Simulation summary

[r2SCAN] AuGaOS [P21/c, no. 14]: V/N = 18.8 Å³/atom
[SOGGA] triclinic CuWO4 [P-1, no. 2]: V/N = 10.9 Å³/atom [measured: volume 11.02 Å³/atom (diffraction)]
[r2SCAN] Li2GaMnSe4 [P2/m, no. 10], on the lattice of Li2ScMnSe4: net magnetization = 0.50 μ_B/atom
[PBEsol] SrTlO3 [Pm-3m, no. 221], on the lattice of BaTlO3: ν_H = 0.292, polycrystalline P-wave velocity = 4.438 km s⁻¹, polycrystalline transverse sound velocity = 2.407 km s⁻¹, Θ_D (elastic) = 319.9 K
[PBEsol] L1₂-ordered Pt3Ag, +0.5% uniaxial strain along [110]: Fermi velocity averaged over the Fermi surface = 4.320 10⁵ m/s, strain energy per atom = 0.169 meV/atom, uniaxial stress (+ tensile, − compressive) = 0.877 GPa
[PBEsol] LiNbO3-type ZnSnO3, +1.5% biaxial strain in the (11-20) plane: m_e* = 0.18 m0
[HSE06] B7N3P3As [Imm2, no. 44]: V/N = 9.2 Å³/atom
[r2SCAN] Nb5Cd [Cmmm, no. 65]: Θ_D (elastic) = 314.3 K
[PBEsol] Na2ScInCl6 [R3, no. 146], R3 order with 100% unlike pairs: V/N = 26.5 Å³/atom
[r2SCAN] Fe7Co5PtNi [P4mm, no. 99], at 5 GPa: V/N = 11.5 Å³/atom
[PBEsol] Pt2Zr2O [P4/mmm, no. 123]: E_form = -1.23 eV/atom
[PBEsol] Hg2Be3S4Se [I-4m2, no. 119] (remark: without LO-TO splitting): top zone-centre optical mode = 580 1/cm